DFT results

Ag$_6$Pb$_3$ZnFe$_2$S$_{12}$ (I$\bar{4}$, no. 82)
functional: r²SCAN
energy of formation: -0.33 eV/atom

B20 OsSi
functional: HSE
volume: 13.3 Å³/atom
measured: volume = 13.22 Å³/atom (diffraction)

ErCu₆O₈Cl (Fm3̄m, No. 225)
functional: r²SCAN+U
remark: 4f moments left out
net moment: 0.25 μB/atom

Al$_7$C$_3$N$_3$ (P6$_3$mc, no. 186)
functional: Meep, on r²SCAN
contrast of the mask's dense lines: 99.5 %
mask's difference in best focus between two pitches: 13.6 nm

ThNbC2 (R-3m)
functional: isotropic Eliashberg theory in r²SCAN
superconducting temperature by isotropic Eliashberg theory in r2SCAN: 9.0 K

Li$_2$CaSiO$_4$ (I$\bar{4}$2m, no. 121), (001) face
functional: r²SCAN
surface energy: 1.03 J/m2

Fe$_5$Si$_2$B (I4/mcm, no. 140), (100) face
functional: r²SCAN
surface energy: 2.37 J/m2

In$_6$TeO$_{12}$ (R$\bar{3}$, no. 148)
functional: r²SCAN
electronic permittivity by r2SCAN: 4.29

TeSeO$_4$ (Ima2, no. 46)
functional: HSE
remark: without LO-TO splitting
top optical phonon: 862 cm-1

Ta$_{13}$W$_3$ (Amm2, no. 38)
functional: r²SCAN
energy of formation: -0.03 eV/atom

Tl$_3$VS$_4$ (I$\bar{4}$3m, no. 217)
functional: r²SCAN
energy of formation: -0.74 eV/atom

Ta$_3$AlC (Cmcm, no. 63)
functional: Eliashberg theory (on r²SCAN's linear response, with PBEsol's spin-orbit correction)
Sommerfeld coefficient γ in r2SCAN, with any correction for spin-orbit coupling: 4.37 mJ/(mol K²)
superconducting temperature by anisotropic Eliashberg theory in r2SCAN, with any correction for spin-orbit coupling: 0.0 K
electron-phonon coupling λ: 0.34
superconducting temperature by isotropic Eliashberg theory: 0.0 K
product of λ and the phonons' mean square energy in r2SCAN, with any correction for spin-orbit coupling: 240 meV²
logarithmic mean energy of the phonons that couple in r2SCAN, with any correction for spin-orbit coupling: 16.3 meV

YMoN3 (C2/c), (110) surface
functional: r²SCAN
remark: perhaps lowered by a distortion
surface energy: 1.32 J/m2

Sc$_2$Cu$_{17}$ (P6$_3$/mmc, no. 194)
functional: r²SCAN, quasi-harmonic to first order
mean linear thermal expansion at 300 K by r2SCAN: 14.8 10⁻⁶/K
mean linear thermal expansion from 300 to 1000 K by r2SCAN: 15.5 10⁻⁶/K
mean Grüneisen parameter at 300 K by r2SCAN: 1.98
thermal pressure coefficient at 300 K by r2SCAN: 6.08 MPa/K

NbO(AsO4) (Pnma)
functional: r²SCAN
net moment: 0.00 μB/atom

B1 PbSe
functional: HSE
calculated least direct gap: 0.79 eV
calculated band gap with spin-orbit coupling: 0.22 eV
measured: smallest direct gap = 0.29 eV (rocksalt, 300 K, direct), band gap = 0.28 eV (cubic, 298 K)